tetragonal AgHgLiS₄Sn(112) slab (#82) | DFT-r2SCAN | E_surf 0.45 J m⁻²
BaTe2O6 (Cmcm) | DFT-r2SCAN | calculated VBM–CBM gap 2.51 eV
orthorhombic NiSn₂Yb₂Zn (#26) | DFT-r2SCAN | heat of formation -0.58 eV atom⁻¹
CsLa4Al2Si8 (P-3m1) | DFT-r2SCAN | mass density 4.44 g/cm^3 | decomposition energy ΔE_d (compound minus competing phases) 77 meV/atom | crystal binding energy relative to isolated atoms 4.59 eV atom⁻¹ | electronic DOS g(E_F) 0.43 per eV per atom
rhombohedral Al₂Ba₃Bi₂O₃ (#155) | DFT-r2SCAN | incompressibility 42 GPa
tetragonal Cd₂₈Li₃Se₃₂V (#111) | DFT-r2SCAN | heat of formation -0.78 eV atom⁻¹
Ti2CoPd5 (Pmmm) | DFT-r2SCAN | calculated VBM–CBM gap 0.00 eV
rhombohedral LaMg₂Ni₉(101̄4) slab (#166) | DFT-r2SCAN | work function 3.90 eV
orthorhombic O₅V₂ (#43) | DFT-PBEsol | calculated minimum vertical gap between the valence and conduction bands 2.88 eV; vs expt.: O5V2 (Pmmn): smallest direct gap 2.3 eV (powder, diffuse reflectance)
orthorhombic GaNb₅O₁₂ (#65) | DFT-r2SCAN | calculated VBM–CBM gap 0.00 eV
trigonal Ag₂Al₃C(011̄2) slab (#164) | DFT-r2SCAN | E_surf 0.98 J m⁻²
Hg2GeSe4 (I-4) | the study of doping limits (r2SCAN, against HSE06's band edges) | p-type doping limit above the VBM 0.43 eV | n-type Fermi-level limit below E_C -0.37 eV